Benchmark for kesterite Cu2ZnSnS4

Formation energy: calculated: PW91 -0.531 eV/atom; HSE06, corrected for spin-orbit coupling -0.588 eV/atom; r2SCANh -0.614 eV/atom; revPBE -0.418 eV/atom; optB88-vdW -0.524 eV/atom; PET-MAD-S 1.6 (machine-learned potential) -0.603 eV/atom; DFT-PBE -0.465 eV/atom; DFT (r2SCAN) -0.576 eV/atom; HSE06+D3 -0.58 eV/atom; PBE0 -0.599 eV/atom; hybrid DFT (HSE06) -0.59 eV/atom; SCAN -0.546 eV/atom; DFT-PBEsol -0.489 eV/atom; rev-vdW-DF2 -0.542 eV/atom | expt.: -467.6 kJ/mol, or -0.6058 eV/atom (formation enthalpy)
Highest zone-center phonon (calculated without LO-TO splitting): calculated: revPBE 315 cm⁻¹; SevenNet-l3i5 (machine-learned potential) 315.2 cm⁻¹; PET-OMAD-S (machine-learned potential) 333.8 cm⁻¹; PET-OMat-S (machine-learned potential) 322.2 cm⁻¹; DFT-PBE 321.2 cm⁻¹; WC 340.2 cm⁻¹; DFT (r2SCAN) 344.1 cm⁻¹; HSE12s 360.4 cm⁻¹; hybrid DFT (HSE06) 353.9 cm⁻¹; DFT (LDA) 352 cm⁻¹; DFT-PBEsol 338.8 cm⁻¹ | expt.: 352 cm⁻¹ (single crystal, polarised Raman scattering)
Bulk modulus: calculated: HSE06+D3 81 GPa; r2SCAN+rVV10 81 GPa; DFT (r2SCAN) 77 GPa | expt.: 74 GPa (ordered kesterite, 300 K, high-pressure powder XRD)